| crystal | space group | case | theory | remark | result | experiment |
|---|---|---|---|---|---|---|
| alpha-CO | - | - | HSE06 hybrid DFT | - | computed VBM–CBM gap 7.89 eV | - |
| Nb₃Mo₃Ni₂ | P4mm | - | HSE06 hybrid DFT | without LO-TO splitting | highest Γ-point phonon frequency 260 1/cm | - |
| In3GaS4Te2 | Cm | at 3 GPa | r2SCAN meta-GGA | - | lattice parameter a 13.13 Å; length of lattice vector b 3.933 Å; unit-cell parameter c 11.35 Å; crystal density 4.955 g/cm3; average distance from each atom to its closest neighbor 2.446 Å; distance from tellurium to the closest atom in its first coordination shell 2.598 Å | - |
| ScIrCoB₂ | I4̄m2 | - | r2SCAN meta-GGA | - | average volume per atom 11.2 Å³/atom | - |
| HfPdRuGa | F4̄3m | on the lattice of HfPdNiGa | PBEsol+SOC | - | density of states N(E) averaged over approximately E_F ± 0.2 eV 0.639 states/eV per atom | - |
| Ag₄Pb | R3̄m | - | r2SCAN meta-GGA | - | wavenumber of the lowest-lying optical phonon at the Brillouin zone centre (negative if imaginary) 24.33 1/cm | - |
| chalcopyrite CdSnAs2 | I-42d | +1% uniaxial strain along [100] | r2SCAN meta-GGA | - | unit-cell parameter c 11.98 Å; crystal density 5.554 g/cm3; average distance from each atom to its closest neighbor 2.636 Å; distance from cadmium to the closest atom in its first coordination shell 2.663 Å; maximum distance from Cd to its first-shell neighbors 2.663 Å; average transverse strain -0.353 % | unstrained CdSnAs2 (chalcopyrite, I-42d): a = 6.094, c = 11.918 Å (x-ray diffraction), density = 5.72 g/cm³ |
| Mg₂RuFeO₆ | R3 | R3 order with 23% unlike pairs | HSE06 hybrid DFT | doubtful: the run may have ended in a false, metastable or unconverged electronic or spin state | net magnetization 0.39 μB/atom | - |
| HgInAsSe | R3m | +3.38% shear strain between [1-100] and [11-20] | HSE06 hybrid DFT | - | computed E_g^dir 0.151 eV | - |
| Fe₂Pt₃Ni₂ | Cm | -2% biaxial strain in the (010) plane | DFT (PBEsol) | - | maximum distance from Fe to its first-shell neighbors 2.735 Å; ε_⊥ (normal to the (010) plane) 1.890 % | - |
| CuIn5 | P4/mmm | - | DFT-LDA | - | average volume per atom 22.0 Å³/atom | - |
| CsKZn₂P₂ | P3̄m1 | - | PBEsol+D3 | - | m_e* 0.40 m₀ | - |
| Sr₄GaSi₃ | Pmm2 | - | MACE-MPA-0 (machine-learned potential) | - | average volume per atom 28.5 Å³/atom | - |
| As | P4₂/mnm | - | r²SCAN+D3(BJ) | - | average volume per atom 22.5 Å³/atom | As (R-3m): volume = 21.53 Å³/atom (diffraction) |
| MgCd₃O₄ | Cmmm | Imma order | SevenNet-0 (machine-learned potential) | - | energy relative to the ordered Cmmm structure 0.000 meV atom⁻¹ | - |
| Al₃B₃P₄As₂ | P3m1 | - | HSE06 hybrid DFT | - | polycrystalline transverse sound velocity 4.724 km/s; Debye temperature from elastic constants 610.3 K | - |
| MgCu₅S₅Se | P3m1 | - | SevenNet-l3i5 (machine-learned potential) | without LO-TO splitting | highest Γ-point phonon frequency 358 1/cm | - |
| TmCuGe | P6₃mc | -1.2% uniaxial strain along [11-20] | HSE06 hybrid DFT | - | net magnetization 0.67 μB/atom | - |
| C₂₁H₁₂OSe₂ | P2/c | - | r²SCAN+D3(BJ) | - | average distance from each atom to its closest neighbor 1.201 Å; average nearest-neighbor distance at the 2-coordinate Se site 1.868 Å | - |
| YPtPdIn | P6₃mc | - | DFT (PBEsol) | - | average volume per atom 19.7 Å³/atom | - |
| K2CuAgHf2Se6 | Amm2 | - | HSE06 hybrid DFT | - | computed E_g^dir 1.226 eV; optical transition energy (median) 5.258 eV | - |
| BAl4P4As | I-4 | - | PBEsol+D3(BJ) | - | formation energy per atom -0.38 eV per atom | - |
| GeSn₂Zn₃O₆ | P4mm | at 3 GPa | rev-vdW-DF2 | - | m_e* 0.71 m₀ | - |
| YZr4TiGe4 | P4/m | - | SevenNet-l3i5 (machine-learned potential) | without LO-TO splitting | highest Γ-point phonon frequency 236 1/cm | - |